First-principles data

antifluorite rubidium oxide by r²SCAN+rVV10 => atomic volume 25 Å3/atom [measured: volume = 25.52 Å³/atom (diffraction)]
KPF6 in R-3, start: r²SCAN by GW (G0W0@r²SCAN) => computed E_gap 13.3 eV
trigonal Nb5C3Te4 in #164 by PBE => enthalpy of formation -0.5 eV per atom
orthorhombic magnesium sulfate in #63 by G0W0@r²SCAN, before the exciton => computed fundamental gap from G0W0 without electron–hole interaction 9.69 eV